Simulation summary

K$_2$SeCl$_4$I$_2$ in I4/mmm | DFT-r2SCAN | formation energy from the elements -1.12 eV atom⁻¹
Ni$_9$ScMg$_2$ in R-3m, +2% biaxial strain in the (0001) plane | PET-OMat-S (machine-learned potential) | strain-induced change in total energy 8.510 meV per atom | mean biaxial stress (tension positive) 5.085 GPa
MoTa$_3$C$_4$ in Pm-3m | DFT-r2SCAN | DOS near E$_F$ (about ±0.2 eV) 0.396 states/eV per atom
MgGa in C2/m, +1.6% uniaxial strain along [001], other dimensions held | DFT-r2SCAN | ⟨d$_{NN}$⟩ 2.855 angstrom | minimum distance from Mg to its nearest neighbors 2.890 angstrom | distance from Mg to its farthest first-shell neighbor 3.319 angstrom
Sr2HfPt4Ga3 in P-4m2 | PBEsol+SOC | theoretical energy gap 0.00 eV
Ca3Cu3Ga6Sn2Si in C2, at 6 GPa | DFT (LDA) | DOS near E$_F$ (about ±0.4 eV) 0.224 states/eV per atom
BaZrPd2Sb2 in P-3m1 | WC (remark: doubtful: it includes the strain energy of another functional's geometry) | formation energy from the elements -0.90 eV atom⁻¹
Cu$_3$SrGe$_4$O$_{12}$ in Im-3, -1% biaxial strain in the (001) plane | DFT-PBEsol | magnetic moment per atom 0.15 μB per atom
Hg3Cd5S7Se in P3m1, on the lattice of Hg3Zn5S7Se | DFT-HSE06 | theoretical energy gap 1.45 eV
HfScNO$_2$ in I2$_1$2$_1$2$_1$ | sX-LDA | theoretical energy gap 3.17 eV
AlZn$_4$Cu$_5$ in P4/mmm | DFT-PBEsol | DOS near E$_F$ (about ±0.2 eV) 0.230 states/eV per atom
NbWCN in P3m1, at 3 GPa | DFT-r2SCAN | volume 10.7 Å^3/atom
Cu$_4$Mg$_4$CaSr in P-1 | HSE12s | DOS near E$_F$ (about ±0.2 eV) 0.427 states/eV per atom
CuAgHgSiSe2Te2 in C2 | DFT-PBEsol | DOS near E$_F$ (about ±0.2 eV) 0.078 states/eV per atom
CoPtNi2Si4 in Amm2, Amm2 order with 60% unlike pairs | LAK | DOS near E$_F$ (about ±0.4 eV) 0.328 states/eV per atom
Ga$_2$Hf$_5$C$_3$ in R-3m | DFT-PBEsol | volume 15.2 Å^3/atom
RbCsF$_4$ in I4$_1$/amd | DFT-r2SCAN | energy relative to the Cmmm ordering -29.24 meV per atom
IrGe in C2/m | SevenNet-l3i5 (machine-learned potential) (remark: without LO-TO splitting) | highest optical phonon frequency at Γ 256 cm⁻¹
AlNi$_4$Ca$_4$ in C2/m, -0.75% biaxial strain in the (010) plane | DFT-HSE06 | DOS near E$_F$ (about ±0.2 eV) 0.365 states/eV per atom | strain-induced change in total energy 0.735 meV per atom | mean biaxial stress (tension positive) -0.783 GPa
NiPt$_2$W$_3$ in P4/mmm | MS-B86bl | volume 14.4 Å^3/atom
Pt$_2$ZrSSe$_5$ in P3m1 | SevenNet-0 (machine-learned potential) (remark: doubtful: it includes the strain energy of another functional's geometry) | formation energy from the elements -0.72 eV atom⁻¹
FePd2Cu in I4/mmm, spins up-up-down-down | DFT-HSE06 | magnetic moment per atom 0.00 μB per atom
W2CrMn in Fm-3m | DFT-HSE06 (remark: doubtful: a missing or small moment may come from starting with too little spin, or none) | volume 13.3 Å^3/atom
chalcostibite CuSbS$_2$ in Pnma, -2.4% uniaxial strain along [010] | DFT-r2SCAN | volume 20.7 Å^3/atom [expt.: unstrained CuSbS2 (Pnma): volume 20.70 Å³/atom (diffraction)]
C$_{17}$Fe$_5$PtO$_{16}$ in P-1 | HSE06+D3 | theoretical energy gap 2.58 eV
Mo$_2$NbS$_3$Se$_3$ in P3m1, -0.5% uniaxial strain along [1-100] | GFN1-xTB (tight binding) (remark: doubtful: it relaxed to a cell whose proportions differ from the given one's by over 8%) | volume 17.8 Å^3/atom
Ni$_2$La$_3$S$_6$ in I4/mmm, +2.4% biaxial strain in the (001) plane, other dimensions held | r²SCAN+rVV10+SOC | DOS near E$_F$ (about ±0.4 eV) 0.481 states/eV per atom | strain-induced change in total energy 16.04 meV per atom | mean biaxial stress (tension positive) 4.582 GPa
Al$_2$B$_6$N$_5$P$_3$ in P3m1, +2% uniaxial strain along [1-100], other dimensions held | DFT-HSE06 | theoretical smallest direct gap 1.728 eV | median of the optical transition energies 8.382 eV
ZnTi$_2$N MAX phase, +1.12% shear strain between [0001] and [11-20] | DFT-r2SCAN | DOS near E$_F$ (about ±0.2 eV) 0.494 states/eV per atom | strain-induced change in total energy 0.461 meV per atom | shear stress τ 1.014 GPa
SnCr$_2$CoO$_6$ in R3, on the lattice of MnCr2SnO6 | DFT-r2SCAN | ⟨d$_{NN}$⟩ 2.005 angstrom | ⟨d$_{NN}$⟩ (Co site, 6-fold coordination) 2.131 angstrom
GeIBr in C2/m | TASK | m$_e$* 0.43 m_e
WV2SnS8 in P2/m | HSE06+D3(BJ) (remark: doubtful: the cell isn't fully relaxed) | formation energy from the elements -0.80 eV atom⁻¹